First-principles data

DFT (PBEsol) gives Hf2NiCu3AlGa in P3m1 a volume of 15 Å³ per atom.

DFT (r2SCAN) predicts that Ag2CdSiSTe3 in P1 (P1 site ordering, fraction of unlike pairs = 50%) has a volume of 29 Å³ per atom.

DFT (PBEsol) gives Ti7W5 in Cmmm (-1.5% biaxial strain in the (001) plane) a volume of 16 Å³ per atom.

hybrid DFT (HSE06) gives BaPdZn3 in Pm-3m a volume of 24 Å³ per atom.

DFT (PBEsol) gives V3Ag in Pm-3m (pressurized to 7.5 GPa) a volume of 13 Å³ per atom.

SOGGA gives Cd3STe2 in Imm2 (-1% biaxial strain in the (001) plane) a volume of 30 Å³ per atom.

DFT (r2SCAN) predicts that coesite (SiO2) (ε_[001] = -1.6%, uniaxial) has a volume of 11 Å³ per atom. Experiment gives unstrained SiO2 (C2/c) a volume of 11.38 Å³/atom (diffraction).

SevenNet-0 (machine-learned potential) gives CaSF in C2/m a volume of 19 Å³ per atom.

DFT (LDA) predicts that CSe2 in Cmce (pressurized to 0.5 GPa) has a volume of 24 Å³ per atom.

DFT (r2SCAN) predicts that PbSn2Mg2Te5 in I4mm has a volume of 31 Å³ per atom.

DFT (r2SCAN) gives BeCu2GeSe4 in I-42m a volume of 20 Å³ per atom.

mBEEF predicts that Fr2CuF5 in P4/mmm has a volume of 23 Å³ per atom.